DFT results

Crystal; Symmetry; Case; observed; Theory; Remark; Result
Sr₂Ag₂CoO₂S₂; I4/mmm; -; -; r²SCAN; -; softest optical mode frequency at q = 0 (negative if unstable) 30.14 cm-1
ZnTlAs₃O₆; R3; -; -; MACE-MPA-0 (machine-learned potential); -; softest optical mode frequency at q = 0 (negative if unstable) 32.02 cm-1
Cu₂CaCl₄; P-42m; -; -; MS-B86bl; -; mean atomic volume 27 Å3/atom
MgAlNS; P4/mmm; -; -; GGA-PBEsol; -; heat of formation -0.7 eV per atom
CdHe₂HfF₆; Fm-3m; -; -; GGA-PBEsol; -; incompressibility 75 GPa
LuAuTe₂; R-3m; -; -; PET-OMat-S (machine-learned potential); -; "arithmetic mean of the Voigt and Reuss shear moduli 7.96 GPa; Hill-averaged Young's modulus 22.29 GPa; C11 39.66 GPa; C12 19.98 GPa; C13 36.68 GPa; C33 140.1 GPa"
Sr2CdSi; Amm2; -; -; LDA; -; heat of formation -0.4 eV per atom
CaPtNiSi₂; I-4m2; -; -; PET-OMat-S (machine-learned potential); -; mean atomic volume 17 Å3/atom
MgCd₂Zn₄O₇; Cm; -0.5% biaxial strain in the (001) plane; -; GGA-PBEsol; -; softest optical mode frequency at q = 0 (negative if unstable) 66.61 cm-1
MoNiSi2; P4/nmm; -; -; GGA-PBEsol; -; "electronic density of states near the Fermi level (within about 0.2 eV) 0.233 states/eV per atom; arithmetic mean of the Voigt and Reuss shear moduli 117.1 GPa; Hill-averaged Young's modulus 296.2 GPa; C11 332.6 GPa; C12 176.7 GPa; C13 137.8 GPa"
PbLa₂TiO₆; R-3; -; -; GGA-PBEsol; -; mean atomic volume 15 Å3/atom
Cu₂HfBr₆; R-3; -; -; GGA-PBEsol; -; "arithmetic mean of the Voigt and Reuss shear moduli 8.72 GPa; Hill-averaged Young's modulus 22.55 GPa; C11 33.64 GPa; C12 11.63 GPa; C13 9.58 GPa; C33 34.54 GPa"
Sr3Sc2Cu2O5Se2; I4/mmm; -; band gap 2.9 eV; HSE06; -; calculated minimum direct energy gap 2.782 eV
LaAu₂Pb₂; I4/mmm; -; -; MACE-MPA-0 (machine-learned potential); "doubtful: it relaxed to a cell whose proportions differ from the given one's by over 8%; without LO-TO splitting"; highest optical phonon frequency at Γ 133 cm-1
MgZn₄O₅; I-4m2; -; -; r²SCAN; -; CBM effective mass 0.23 m0
Ti₂Pt; I4/mmm; -; -; r²SCAN; -; heat of formation -0.8 eV per atom
LaAuS2; Pnnm; -; -; evGW0@r2SCAN; -; calculated E_gap 2.5 eV
polar orthorhombic hafnium dioxide; Pca2₁; -; HfO2 (phase not stated): band gap 5.68 eV; HSE06; -; calculated E_gap 6.1 eV
wurtzite BeO; P63mc; -1% biaxial strain in the (10-10) plane; unstrained BeO (wurtzite, P63mc): band gap 10.6 eV; HSE06; -; calculated E_gap 9.7 eV
ZnIn₂SnN₄; I-42m; -; -; GGA-PBEsol; -; "arithmetic mean of the Voigt and Reuss shear moduli 57.83 GPa; Hill-averaged Young's modulus 152.6 GPa; C11 179.0 GPa; C12 119.4 GPa; C13 119.9 GPa; C33 188.6 GPa"
PbSi₇C₈; R3m; -; -; mTASK; -; CBM effective mass 0.50 m0
NbAuAl₂; P4/mmm; -; -; MACE-MPA-0 (machine-learned potential); without LO-TO splitting; highest optical phonon frequency at Γ 284 cm-1
Cu₂CdPbS₂Se₂; Fmm2; -; -; HISS+SOC; doubtful; calculated E_gap 0.7 eV
In₄AlSb₂P₃; Cm; -; -; r²SCAN; -; heat of formation -0.3 eV per atom
MgGeP₂O₈; C2/m; +2% uniaxial strain along [001], other dimensions held; -; GGA-PBEsol; without LO-TO splitting; highest optical phonon frequency at Γ 1213 cm-1
BaPdGe₃; I4mm; -; -; HSE06; -; mean atomic volume 22 Å3/atom
Ca₂Mg₃La; P4/mmm; -; -; HSEsol+SOC; -; calculated E_gap 0.0 eV
ScNbP₂; R-3m; -; -; r²SCAN; -; heat of formation -1.3 eV per atom
MnGaSn; I4mm; +1.5% biaxial strain in the (001) plane; -; LAK; -; "electronic density of states near the Fermi level (within about 0.4 eV) 0.496 states/eV per atom; maximum local spin moment 3.907 Bohr magnetons"
CrCuSe₄; P2/m; -; -; r²SCAN; -; "electronic density of states near the Fermi level (within about 0.4 eV) 0.236 states/eV per atom; ω_max(Γ) of the simulation cell 279.2 cm-1; maximum local spin moment 2.926 Bohr magnetons"
In3GaTeS3; Pm; +1.5% biaxial strain in the (001) plane; -; GGA-PBEsol; doubtful; "relative permittivity εr (electronic contribution, averaged over directions) 12.34; long-wavelength index of refraction (isotropic average) 3.512"
Sr₃CaBr₈; I4/mmm; -; -; HSE12s; -; "C33 65.73 GPa; C44 4.82 GPa; isotropic Poisson ratio (VRH) 0.361; isotropic aggregate VP 3.323 km s⁻¹; speed of sound (shear waves, polycrystal) 1.549 km s⁻¹; Debye temperature from elastic constants 162.0 K"